DFT results

At the DFT-PBEsol level, Cu$_{4}$TiSc [P4/mmm, no. 123] shows a net spin moment of 0.05 μB/atom.
According to DFT-r2SCAN, USbS [P4/nmm, no. 129] has a net spin moment of 0.95 μB/atom.
According to DFT-PBEsol, Ni$_{9}$Fe$_{2}$As [P4/mmm, no. 123] has a net spin moment of 0.85 μB/atom.
According to HISS, Fe4ZnGa3 [R-3m] (-2.4% uniaxial strain along [1-100], other dimensions held) has a net spin moment of 1.26 μB/atom.
At the rVV10 level, VHf$_{2}$S$_{5}$Te [P3m1, no. 156] shows a net spin moment of 0.13 μB/atom.
According to DFT-PBEsol, Ni$_{7}$Ir [Fm-3m, no. 225] (+1.5% [001] uniaxial strain) has a net spin moment of 0.50 μB/atom.
According to mBEEF, Eu$_{2}$O$_{2}$Se [P-3m1, no. 164] has a net spin moment of 2.40 μB/atom.
At the DFT-r2SCAN level, Ni2Co3Ru5 [Amm2] (Amm2 order with 60% unlike pairs) shows a net spin moment of 0.74 μB/atom.
According to DFT-r2SCAN, VTaO$_{4}$ [Pmn2$_{1}$, no. 31] (constrained to the TaNbO$_{4}$ lattice) has a net spin moment of 0.33 μB/atom.
According to PBEsol+SOC, L10 CoPt [P4/mmm] has a net spin moment of 1.06 μB/atom. As measured, it has a net moment of 1.2 μB/atom.
At the DFT (LDA) level, CuCoSe2 [P-4m2] (on the lattice of MnCoSe2) shows a net spin moment of 0.55 μB/atom.
At the MVS level, Cu$_{2}$Ag$_{2}$Co$_{3}$ [Cm, no. 8] (under an applied pressure of 5 GPa) shows a net spin moment of 0.78 μB/atom.
At the r²SCAN+rVV10 level, Mn7CuO8 [P4/mmm] (on the lattice of Mg7CuO8) shows a net spin moment of 2.09 μB/atom.
At the DFT-PBEsol level, the U-Ru-Ga compound URuGa5 [P4/mmm] (+2.4% [110]/[001] shear strain) (remark: not the ground state) shows a net spin moment of 0.22 μB/atom.
According to r²SCAN+rVV10, Pt5Ni4Au [P4/mmm] has a net spin moment of 0.53 μB/atom.
According to DFT-HSE06, AlTiS$_{3}$ [Pnma, no. 62] has a net spin moment of 0.20 μB/atom.